First-principles data

We ran RPBE on AlB2-type CrB$_{2}$ and found that its bulk modulus is 234 GPa. Measurements on it find a bulk modulus of 230 GPa (powder, high-pressure X-ray diffraction).
We ran DFT-LDA on sphene (CaTiSiO$_{5}$) (space group C2/c, monoclinic) and found that its bulk modulus is 138 GPa. When it is measured, the bulk modulus is 131.4 GPa (titanite structure, A2/a, isothermal, high-pressure phase, fit to data above 3.6 GPa, K' fixed at 4, high-pressure X-ray diffraction).